1. TiMn2Te6 (space group C2/m), +3% shear strain between [010] and [001]: rev-vdW-DF2 electronic DOS in a window of about ±0.2 eV centered on the Fermi energy 0.570 states/eV per atom, spin polarization near EF -46.41 %, largest atomic spin magnetic moment 2.664 μB, strain energy 1.296 meV/atom, τ_shear 0.535 GPa
2. Pb2SiC (space group No. 160): r2SCAN volumetric mass density 8.668 g/cc, mean nearest-neighbor separation 2.382 Å, unit cell dimension a 3.379 Å, unit-cell edge length c 52.83 Å, average distance from the Pb site to its 4 nearest neighbors 3.011 Å
3. C46H44N6S2 (space group P-1): r2SCAN+D3(BJ) (remark: without LO-TO splitting) highest-frequency Γ mode without LO–TO splitting 3255 cm⁻¹
4. Na2ZnSnSe4 (space group I-42m), at 1 GPa: PBEsol harmonic mean of the directional hole effective masses 0.565 m_e
5. Ga4AlAsP4 (space group No. 44), [100]–[010] shear strain: +2.25%: PBEsol harmonic mean of the directional hole effective masses 0.218 m_e, strain energy 1.134 meV/atom, τ_shear 0.780 GPa
6. Zr2CoNi (space group No. 38), [001] axis strained uniaxially by -2%: EAM (force field) (remark: doubtful: it relaxed to a cell whose proportions differ from the given one's by over 8%) strain energy 3.565 meV/atom, uniaxial stress (tension positive) -3.647 GPa
7. PtAuPb2 (space group No. 51): LDA (remark: doubtful: it includes the strain energy of another functional's geometry) formation energy from the elements -0.07 eV atom⁻¹
8. CoPt2Cu (space group No. 123): BEEF-vdW polycrystalline longitudinal sound velocity 4.387 km/s, vt (polycrystal) 2.315 km/s, θD from elastic constants 320.2 K
9. CaAg2Se2 (space group P-3m1): r2SCAN formation energy from the elements -0.99 eV atom⁻¹
10. SrZnSn (space group No. 187), lattice fixed to that of SrAgSn: HSE06 (remark: doubtful) average vF 7.237 10⁵ m/s
11. TiNb2CrN4 (space group No. 160): PET-OMat-S (machine-learned potential) (remark: without LO-TO splitting) highest-frequency Γ mode without LO–TO splitting 556 cm⁻¹
12. In3Ag2Co2Sb3 (space group No. 156): AM05 electronic DOS in a window of about ±0.2 eV centered on the Fermi energy 0.536 states/eV per atom
13. CuIr7 (space group No. 225), ε_biax = -3% in the (001) plane, all other strains zero: HISS+SOC (remark: doubtful: the average over energy may be far from the value at the Fermi level itself, and can even change the other way) electronic DOS in a window of about ±0.2 eV centered on the Fermi energy 0.603 states/eV per atom
14. AgVF6 (space group No. 148): TM (remark: doubtful) conduction-band effective mass 2.88 m_e
15. Ge2Cd2SeTe3 (space group No. 156): LAK electronic DOS in a window of about ±0.2 eV centered on the Fermi energy 0.210 states/eV per atom
16. AuScSe2 (space group P3m1): PBEsol volume per atom 22.9 Å³ per atom
17. B-type Sc2O3 (space group No. 12), P = 1.5 GPa: HSE06 calculated Eg (direct) 5.580 eV [expt.: Sc2O3 (Ia-3) at ambient pressure: band gap = 6.0 eV (approximate)]
18. YC (space group No. 63): LDA volume per atom 15.3 Å³ per atom
19. HfNbS4 (space group No. 164), lattice fixed to that of HfNbSe4: LDA electronic DOS in a window of about ±0.4 eV centered on the Fermi energy 0.412 states/eV per atom
20. Li2SrGeSe4 (space group No. 121), P = 1 GPa: PBEsol volume per atom 23.0 Å³ per atom
21. Cu2GeSe3 (space group No. 8): r2SCAN formation energy from the elements -0.23 eV atom⁻¹ [expt.: Cu2GeSe3 (Cc): formation enthalpy = -173.9 kJ/mol (powder, 298 K, EMF with a solid Cu+ electrolyte)]
22. Pt6FeIr (space group No. 164): PBEsol net magnetization 0.54 μB per atom
23. MnCo5Ga2 (space group I4/mmm): OFR2 electronic DOS in a window of about ±0.2 eV centered on the Fermi energy 0.573 states/eV per atom, spin polarization near EF -17.05 %, largest atomic spin magnetic moment 3.038 μB
24. Fe (space group No. 225), [111] axis strained uniaxially by +0.5%: PBEsol (remark: doubtful) net magnetization 0.43 μB per atom [expt.: unstrained Fe (Im-3m): saturation moment per atom = 2.22 μB (bulk)]